DFT results

Y₂Hf₃TiIr₄ in C222 was studied in PET-OMat-S (machine-learned potential), where its average volume per atom equals 21.3 Å³ per atom.
beta-Al2TiO5 in Cmcm was studied in DFT-PBEsol (remark: without LO-TO splitting), where its top zone-centre optical mode equals 871 cm^-1.
Within DFT-HSE06, La₆Cu₂SiGeSe₁₄ in P3 (under uniaxial strain of -3.6% in the [11̄00] direction, other dimensions fixed) is found to have a calculated minimum direct band gap of 2.374 eV, a strain-induced change in total energy of 10.78 meV atom⁻¹ and a σ_uniaxial (tensile > 0) of -3.867 GPa.
Within DFT-HSE06, CdAl4As4S in R3m (+0.75% biaxial strain in the (0001) plane) is found to have a calculated minimum direct band gap of 2.387 eV.
Within DFT-r2SCAN, Mg₅Gd in P2/m (remark: doubtful: it relaxed to a cell whose proportions differ from the given one's by over 8%) is found to have a density of states within about 0.4 eV of the Fermi energy of 0.534 states/eV per atom, a spin polarisation of the electronic states near the Fermi level of -1.14 %, a highest Γ-point phonon frequency of the simulation cell of 246.3 cm^-1 and a highest spin magnetic moment among all atomic sites of 7.511 Bohr magnetons.
Within MVS, Ga₅NP₄ in R3m (remark: doubtful: the gap is so narrow that the bands may be inverted) is found to have a hole eff. mass (directional harmonic avg.) of 0.272 mₑ.
Within DFT-HSE06, SnHf2SiO8 in Immm is found to have a calculated electronic band gap of 3.83 eV.
Within rVV10, B₄P₃N in Imm2 is found to have an average volume per atom of 14.9 Å³ per atom.
Cd₃Zn₃S₂Te₄ in Cm ((001) biaxial strain, ε = +0.5%) was studied in DFT-HSE06, where its calculated electronic band gap equals 1.05 eV.
Sr₄Ca₂P₃At₃ in C2/m was studied in r2SCAN+D3(BJ), where its hole eff. mass (directional harmonic avg.) equals 0.707 mₑ.
BaCuF₄ in P4/mbm was studied in SevenNet-l3i5 (machine-learned potential), where its average volume per atom equals 16.9 Å³ per atom. Experiment gives BaCuF4 (Cmc21) a volume of 14.46 Å³/atom (diffraction).
In₂Ga₂AsSb₃ in Pmm2 was studied in rev-vdW-DF2 (remark: without LO-TO splitting), where its top zone-centre optical mode equals 250 cm^-1.